Calculations on trigonal ordered InTe0.5Se0.25S0.25 (P3m1, no. 156) (-2% (0001) biaxial strain) with PBE+D3(BJ) (remark: without LO-TO splitting) yield a highest Γ-point phonon frequency of 244 1/cm.

Calculations on monoclinic SnTi3CGe3 (Cm, no. 8) with SevenNet-0 (machine-learned potential) (remark: doubtful: it relaxed to a cell whose proportions differ from the given one's by over 8%) yield a ΔE_f of -0.25 eV per atom.

With DFT-PBE, we obtain for spinel magnesium gallium oxide (Fd-3m, no. 227) (+1% (001) biaxial strain) an electron effective mass of 0.28 m_0.

Calculations on hexagonal zinc monosulfide (-1% (0001) biaxial strain) with DFT-PBE yield a V/N of 19.9 Å³ per atom. In the lab, unstrained ZnS (P63mc) shows a volume of 19.81 Å³/atom (diffraction).

Calculations on zincblende magnesium monoxide (lattice parameters set to ZnO values) with hybrid DFT (HSE06) yield a calculated bandgap energy of 5.52 eV. In experiments on unstrained MgO (Fm-3m), the band gap is 7.7 eV (direct, optical).

With LAK, we obtain for In2PSb (R-3m) (+2% biaxial strain in the (0001) plane) a mean density of states in a window of roughly ±0.2 eV centred on E_F of 0.445 states/eV per atom and a mean Fermi speed of 7.657 10⁵ m/s.

Calculations on orthorhombic SrRuO3 (monostrontium ruthenate) (Pnma, no. 62) ((100) biaxial strain, ε_∥ = +2.4%, ε_⊥ = 0) with DFT-PBEsol yield an E(ε) − E(0) of 16.45 meV atom⁻¹ and a mean in-plane stress (negative in compression) of 9.147 GPa.

With DFT (r2SCAN), we obtain for ZrTiSiGe (Pmm2) a V/N of 17.1 Å³ per atom.

With DFT-PBE, we obtain for a nanosheet of ordered PbS0.5Se0.5 (ε_yy = +2%, other strain components zero, y in-plane and ⊥ shortest lattice vector) a lowest optical phonon frequency at Γ (imaginary shown as negative) of 36.66 1/cm.

Calculations on LuNi2 Laves phase (Fd-3m) (+1.6% uniaxial strain along [001]) with DFT (r2SCAN) yield a mean density of states in a window of roughly ±0.2 eV centred on E_F of 0.620 states/eV per atom.

Calculations on cubic tricopper nitride (uniaxially strained by -3.6% along [001]) with DFT-PBEsol (remark: without LO-TO splitting) yield a highest Γ-point phonon frequency of 833 1/cm. Experimentally, Cu3N (cubic anti-ReO3, Pm-3m) has a highest zone-centre phonon of 629.1 cm⁻¹ (film, FTIR reflectivity and transmissivity).

Calculations on hexagonal Li7Mg (P-6m2, no. 187) (+0.8% (0001) biaxial strain) with DFT-PBEsol yield an a of 6.123 Å.

Calculations on hexagonal KCo2In9 (P6/mmm, no. 191) (-1.5% (10-10) biaxial strain) with MACE-MPA-0 (machine-learned potential) yield a V/N of 24.2 Å³ per atom. Experiment gives unstrained KCo2In9 (P6/mmm) a volume of 23.63 Å³/atom (293 K, diffraction).

Calculations on rhombohedral ordered PbSe0.5Te0.5 (R-3m, no. 166) with DFT-PBE yield a V/N of 32.6 Å³ per atom.

With DFT-PBEsol, we obtain for tetragonal IrZrP2 (P4/nmm, no. 129) a V/N of 15.6 Å³ per atom.

With DFT-PBEsol, we obtain for monoclinic Fe7Co5Ni2 (P2/m, no. 10) a mean density of states in a window of roughly ±0.4 eV centred on E_F of 0.892 states/eV per atom, a spin polarization P close to the Fermi level of -63.74 % and a highest spin moment of any atom of 2.682 μB.